## Y2GeAs [Cmcm], (001) surface, 6.0 Å film
DFT (PBEsol) results
surface energy: 1.40 J/m2

## HfSb₂ (hafnium diantimonide) [Pnnm, #58], (010) slab, t_film = 11.2 Å
DFT (PBEsol) results
remark: doubtful
density of states within about 0.2 eV of the Fermi level: 0.483 states/eV per atom

## GdMg₃ [Fm3̄m, #225], neutral Mg-on-Gd antisite defect (Mg_Gd), simulation box of 32 atoms
DFT (PBEsol) results
remark: not the ground state
density of states within about 0.4 eV of the Fermi level: 1.226 states/eV per atom
spin polarisation near the Fermi level: -59.21 %
net spin moment of the cell: 50.31 μB
largest spin moment on one atom: 7.094 μB

## Ge₈S₂SeSn₂Te₇ [Pm, #6]
r2SCAN meta-GGA results
remark: doubtful: it includes the strain energy of another functional's geometry
energy of formation: -0.09 eV/atom

## Ag₂GeS₃ [Cc, #9], (010) slab, t_film = 6.0 Å
HSE06 hybrid DFT results
theoretical smallest direct gap: 2.477 eV
experiment: bulk Ag2GeS3 (Cmc21): smallest direct gap = 2.13 eV (powder, UV-vis diffuse reflectance)

## Co₃CuNb₂ [Ama2, #40], (110) slab, t_film = 8.5 Å
r2SCAN meta-GGA results
mean distance to the nearest neighbour: 2.442 Å
distance between the film's outermost nuclei: 7.647 Å
shortest distance between two atoms: 2.257 Å

## A15 molybdenum, (001) slab, t_film = 5.6 Å
HSE06 hybrid DFT results
work function: 4.07 eV
experiment: Mo (bcc, Im-3m): work function = 4.53 eV (single crystal, (001) face)

## AuAl [Pnma]
BEEF-vdW results
remark: doubtful: it relaxed to a cell whose proportions differ from the given one's by over 8%
volume: 17.9 Å³/atom

## S₇SeZr₄, Cl atom occupying a S lattice site (Cl_S) (site 3 of 3) in a sheet, on 1 of 21 sublattice sites
DFT (PBEsol) results
remark: doubtful
work function: 5.17 eV

## Ag₆LaSr₂ [P6/mmm, #191], (101̄0) slab, t_film = 7.1 Å
r2SCAN meta-GGA results
work function: 3.30 eV

## C₃N₆Y₂ [C2/m, #12]
HSE06 hybrid DFT results
theoretical widest gap near the Fermi level: 3.618 eV
theoretical gap between filled and empty levels: 3.618 eV

## C₅Hf₂NbTa₂ [I4/mmm, #139], neutral Nb vacancy (V_Nb), simulation box of 50 atoms
r2SCAN meta-GGA results
mean outward shift of the defect site's first shell of neighbours: 0.097 Å
largest shift of a host atom: 0.154 Å

## CuPS₃ [C2/m, #12]
MACE-MPA-0 (machine-learned potential) results
energy of formation: -0.19 eV/atom

## Nb₂Se₆Ti [C2/m, #12], free-standing 2D crystal, layer count 2
rVV10 results
work function: 5.20 eV

## S₄Sb₆Se₂Te₃ [Cm, #8]
HSE12s results
theoretical smallest direct gap: 0.617 eV

## Al₅CuY₃, (101̄0)-cut slab, ~12 Å thick, indexed on the ordered crystal's axes
DFT (PBEsol) results
lattice constant a: 4.262 Å
lattice constant b: 6.952 Å
mean distance to the nearest neighbour: 2.733 Å
height between the outermost atoms: 10.73 Å

## Al₂Na₂SSe₃ [C2, #5]
HSE06 hybrid DFT results
theoretical widest gap near the Fermi level: 3.866 eV
theoretical gap between filled and empty levels: 3.866 eV

## Hf₂S₃Se, free-standing 2D crystal
r2SCAN meta-GGA results
electron affinity: 5.13 eV

## TeS2 [C2], Bi substituting for S, 1 in 16
r2SCAN+rVV10 results
remark: doubtful: it includes the strain energy of another functional's geometry
substitution energy: 0.38 eV

## Mg₂Pb₂Se₃Te [P1, #1], (010) slab, t_film = 4.2 Å
DFT (PBEsol) results
surface energy: 0.28 J/m2

## Mg₅Zr₄, (101)-cut slab, approximately 8 Å in thickness, {103}-oriented with respect to the parent tetragonal axes
r2SCAN meta-GGA results
work function: 3.65 eV

## CrMnSiV [F4̄3m, #216], neutral Cr vacancy (Vac_Cr), 32-site supercell, all Δμ = 0 relative to the elemental phases
PET-OMat-S (machine-learned potential) results
defect formation energy: 1.18 eV

## InPd₂Zr [Fm3̄m, #225], (110) slab, t_film = 6.9 Å
HSE06 hybrid DFT results
theoretical band gap: 0.00 eV
experiment: bulk InPd2Zr (Heusler, Fm-3m): band gap = 0 eV (a metal, no gap)

## C₃Hf₂Zr [C2/m, #12]
r2SCAN+SOC results
density of states within about 0.4 eV of the Fermi level: 0.127 states/eV per atom

## KCN (potassium cyanide) [Cc, #9], (010) slab, t_film = 6.5 Å
DFT (PBEsol) results
electron affinity: 0.90 eV

## Ni2Co3Cu3Al8 [Amm2]
BEEF-vdW results
remark: doubtful: it includes the strain energy of another functional's geometry
energy of formation: -0.45 eV/atom

## BiSb₃Se₄Te₂, P atom occupying a Te lattice site (P_Te) (next to 1 Bi and 5 Sb) in a sheet, on 1 of 4 sublattice sites
PBEsol+D3(BJ) results
remark: doubtful
work function: 5.57 eV

## CoGeSc₂Si [C2/m, #12], (010) slab, t_film = 7.8 Å
DFT (PBEsol) results
surface energy: 2.15 J/m2

## Ag₂Al₂Ba [P4/nmm, #129]
DFT (PBEsol) results
density of states within about 0.2 eV of the Fermi level: 0.685 states/eV per atom
shear modulus (Hill average): 14.73 GPa
Young's modulus (Hill average): 40.75 GPa
elastic constant C11: 93.09 GPa
elastic constant C12: 27.26 GPa
elastic constant C13: 54.39 GPa

## CrF₆Rb [R3̄, #148], (112̄0) slab, t_film = 3.8 Å
DFT (PBEsol) results
work function: 7.03 eV

## AuPd₃Ti₈V₄ [Cm, #8]
PET-OMAD-S (machine-learned potential) results
bulk modulus: 155 GPa

## Ga2PSb [I-42d], (110) surface, 16.3 Å film
HSE06 hybrid DFT results
electron affinity: 3.87 eV